With r2SCAN meta-GGA, we obtain for ZrMo2GaC2 (P63/mmc) (no spin) a cell volume per atom of 13.0 Å³ per atom.

Calculations on Ga1 Mn2 Pd4 Sb1 (No. 166) with r2SCAN meta-GGA yield a calculated band-gap energy of 0.00 eV.

With r2SCAN+U, we obtain for Ca1 Co1 La2 O6 (No. 148) (remark: the magnetic order is undecided) a maximum local moment m_max of 1.01 μB, a magnetisation μ0M of 0.09 T and an energy gain of the FM state over the most stable alternative spin configuration of 0.0 meV per magnetic atom.

In experiments on LaMnO3 (orthorhombic perovskite, Pnma), the density is 6.57 g/cm³ (0.02% Mn4+, from lattice constants). In experiments on LaMnO3 (perovskite, Pnma), the cohesive energy is 6.084 eV per atom. Calculations on LaMnO₃ (lanthanum manganite) (No. 74) with r2SCAN meta-GGA yield a density of 6.71 g/cc, a cohesion energy of 6.15 eV/atom and a DOS at the Fermi level of 0.10 per eV per atom.

With HSE06 hybrid DFT, we obtain for Cl6 Nb1 S2 Ta1 (No. 9) a calculated band-gap energy of 2.00 eV.

With r2SCAN+U, we obtain for Ba2 Ca1 O6 U1 (No. 225) a calculated Eg^dir of 2.46 eV.

With r2SCAN+rVV10, we obtain for Cs10Pt5C18Cl30 (P-3m1) (no spin) an E_f of -1.12 eV/atom.

With DFT (PBEsol), we obtain for Li1 Mn2 P2 (No. 139) a maximum local moment m_max of 1.44 μB, a magnetisation μ0M of 0.54 T, a modulus of the electron spin polarization P(EF) of 10 % and an energy gain of the FM state over the most stable alternative spin configuration of 13 meV per magnetic atom.

With r2SCAN meta-GGA, we obtain for Ca5 N6 (No. 12) a net spin moment of 0.00 μB/atom.

With r2SCAN+rVV10, we obtain for Tl₂S₃ (thallium(III) sulfide) (No. 36) a cell volume per atom of 26.0 Å³ per atom.

Calculations on Br1 Na1 O2 Tl4 (No. 15) with HSE06 hybrid DFT yield a calculated band-gap energy of 1.20 eV.

Calculations on Sb₂O₅ (antimony pentoxide) (No. 15) with r2SCAN+rVV10 yield a net spin moment of 0.00 μB/atom.

Experiment gives YAlO3 (Pnma) a density of 5.35 g/cm³ (perovskite, from unit-cell volume). Calculations on yttrium orthoaluminate perovskite with DFT (PBE) yield a density of 5.21 g/cc, a ΔE vs. competing phases of 19 meV atom⁻¹ and a cohesion energy of 6.70 eV/atom.

With the learned potential PET-MAD, at its own relaxed structure and not DFT's, we obtain for N3 Re1 Ta1 (No. 62) a volume V after geometry optimisation with a machine-learned force field of 9.62 Å³ per atom, a formation energy from a machine learning potential at its own optimized geometries of -0.528 eV/atom and a formation energy with respect to competing phases, with relaxations and energies from the same ML interatomic potential of 181 meV atom⁻¹.

With r2SCAN+rVV10, we obtain for Fe1 I1 Se1 (No. 24) a net spin moment of 0.00 μB/atom.

In experiments on GeSe2 (amorphous), the shear modulus is 11 GPa and the Young's modulus is 27.5 GPa. Calculations on GeSe₂ (germanium diselenide) (No. 43) with r2SCAN+rVV10 yield a G of 13 GPa and a Young's modulus of 32 GPa.

Calculations on Cl6 Li3 Mo1 (No. 160) with r2SCAN+D4 yield an E_f of -1.71 eV/atom.

Calculations on K2 Mn2 O6 Te1 (No. 12) with r2SCAN+U yield a density of 4.21 g/cc.

With r2SCAN+rVV10, we obtain for ThPa3Sb5 (P63/mcm) an E_f of -0.68 eV/atom.

Calculations on K1 Rh1 Te2 (No. 166) with HSE06 hybrid DFT yield a calculated band-gap energy of 0.99 eV.

Calculations on N1 Tc6 (No. 162) with r2SCAN meta-GGA yield a calculated band-gap energy of 0.00 eV.

Experimentally, O2 S3 Sb2 Sr2 (P21/c) has a band gap of 2.44 eV (powder, diffuse reflectance). With HSE06 hybrid DFT, we obtain for O2 S3 Sb2 Sr2 (No. 13) a calculated Eg^dir of 2.18 eV.

With r2SCAN meta-GGA, we obtain for WRe2B3 (P-62m) a cell volume per atom of 10.8 Å³ per atom.

Calculations on Na4Ba3S5 (R-3m) with r2SCAN+rVV10 yield an E_f of -1.86 eV/atom.

Calculations on Ge1 Mn3 Sn2 (No. 191) with r2SCAN meta-GGA yield a density of 7.29 g/cc.

Calculations on Br2 Cl4 Cr1 Mo1 (No. 43) with r2SCAN+U+rVV10 yield a maximum local moment m_max of 2.81 μB, a magnetisation μ0M of 0.35 T and an energy gain of the FM state over the most stable alternative spin configuration of 5 meV per magnetic atom.

With r2SCAN meta-GGA, we obtain for EuCu2 (Imma) a cell volume per atom of 19.1 Å³ per atom.

Calculations on As2 Ge1 Li4 Mg3 (No. 156) with r2SCAN meta-GGA yield a density of 2.93 g/cc, a ΔE vs. competing phases of 23 meV atom⁻¹ and a cohesion energy of 2.79 eV/atom.

Calculations on Ba3TiO5 (I4/mcm) with DFT (PBE) yield an E_f of -2.91 eV/atom.

With DFT (PBE), we obtain for Ga13 U4 (No. 229) a cell volume per atom of 19.2 Å³ per atom.

Calculations on Bi1 Pb1 Ti2 (No. 187) with r2SCAN meta-GGA yield an E_f of -0.15 eV/atom.

With r2SCAN+U, we obtain for Co3 La4 O10 (No. 139) a cell volume per atom of 12.2 Å³ per atom.